Computed values

When SrFeMnSi$_{2}$ (space group I$\bar{4}$m2, no. 119) is calculated with PBEsol, the cell volume per atom is 16.5 Å^3/atom.
When NiPd$_{2}$Zn (space group Fm$\bar{3}$m, no. 225) is calculated with WC, the cell volume per atom is 13.2 Å^3/atom.
When RuIr$_{3}$ (space group Cmmm, no. 65) is calculated with BEEF-vdW, the cell volume per atom is 14.4 Å^3/atom.
We ran HSE06 on Ge3Si (space group R3m) and found that its cell volume per atom is 22.1 Å^3/atom.
We ran SevenNet-0 (machine-learned potential) on Al$_{2}$Ga$_{2}$N$_{3}$As (space group P3m1, no. 156) (remark: doubtful: it relaxed to a cell whose proportions differ from the given one's by over 8%) and found that its cell volume per atom is 13.4 Å^3/atom.
We ran PBEsol on KAuBr$_{2}$ (space group R$\bar{3}$m, no. 166) and found that its cell volume per atom is 44.2 Å^3/atom.
When Mg$_{2}$CdHgTe$_{4}$ (space group P3m1, no. 156) ((0001)-plane biaxial strain: +2%) is calculated with HSE06, the cell volume per atom is 35.4 Å^3/atom.
When Nb$_{3}$Ag$_{2}$ (space group I4/mmm, no. 139) is calculated with r2SCAN+SOC, the cell volume per atom is 17.7 Å^3/atom.
Experimentally, unstrained Si (Fd-3m) has a volume of 20.02 Å³/atom (diffraction). We ran PET-OMAD-S (machine-learned potential) on elemental silicon (Si) (space group C2/m, no. 12) ((001)-plane biaxial strain: +3%) and found that its cell volume per atom is 21.6 Å^3/atom.
When MgZn$_{3}$Se$_{2}$STe (space group Pm, no. 6) is calculated with r2SCAN, the cell volume per atom is 24.2 Å^3/atom.
We ran r2SCAN on Sc$_{3}$S$_{4}$ (space group I4/mmm, no. 139) ((100)-plane biaxial strain: +1.6%) and found that its cell volume per atom is 20.2 Å^3/atom.
We ran optPBE-vdW on RuPtO$_{4}$ (space group Cmmm, no. 65) and found that its cell volume per atom is 11.1 Å^3/atom.
We ran r2SCAN on TaWCN (space group Pm, no. 6) and found that its cell volume per atom is 10.6 Å^3/atom.
When In$_{2}$AlP$_{3}$ (space group P3m1, no. 156) is calculated with PBEsol, the cell volume per atom is 23.7 Å^3/atom.
When La$_{4}$Ru$_{4}$Si$_{3}$Ge (space group I4mm, no. 107) (under an applied pressure of 1.5 GPa) is calculated with r2SCAN, the cell volume per atom is 21.3 Å^3/atom.
When SnSiS2Te2 (space group P21) is calculated with r2SCAN+D3(BJ), the cell volume per atom is 31.9 Å^3/atom.